NaCl-type ScS, +1% (001) biaxial strain by r2SCAN meta-GGA -> density 3.541 g/cm³, mean distance to the nearest neighbour 2.601 Å, shortest distance from S to its first shell of neighbours 2.601 Å, longest distance from S to its first shell of neighbours 2.635 Å, strain normal to the (001) plane -0.290 % [experimental value: unstrained ScS (Fm-3m): density = 3.59 g/cm³ (pycnometry)]
NbP in I4$_1$md, tetragonal by GGA-PBEsol -> volume 15.5 Å³/atom
Si$_2$GeO$_6$ in C2, monoclinic, +1.6% (010) biaxial strain by GGA-PBE -> lowest optical phonon at the zone centre (negative if imaginary) 106.9 cm⁻¹
cubic BaF$_2$ in Fm-3m, cubic by GGA-PBEsol -> volume 19.5 Å³/atom [experimental value: volume = 19.86 Å³/atom (diffraction)]
GaBNAs in P-6m2, +1% uniaxial strain along [11-20] by DFT-LDA -> lowest optical phonon at the zone centre (negative if imaginary) 33.78 cm⁻¹
Ba$_2$PbZrO$_6$ in P4/mmm, tetragonal by MACE-MPA-0 (machine-learned potential) -> bulk modulus 124 GPa
fluorite-type MgF$_2$, at p = 16 GPa by PBE0 -> calculated smallest direct gap 11.13 eV [experimental value: MgF2 (P42/mnm) at ambient pressure: band gap = 12.2 eV]
YAlN$_2$ in R-3m, rhombohedral by PET-MAD-S 1.6 (machine-learned potential) -> shear modulus (Hill average) 111.9 GPa, Young's modulus (Hill average) 279.3 GPa, elastic constant C11 331.7 GPa, elastic constant C12 133.3 GPa, elastic constant C13 72.33 GPa, elastic constant C33 445.6 GPa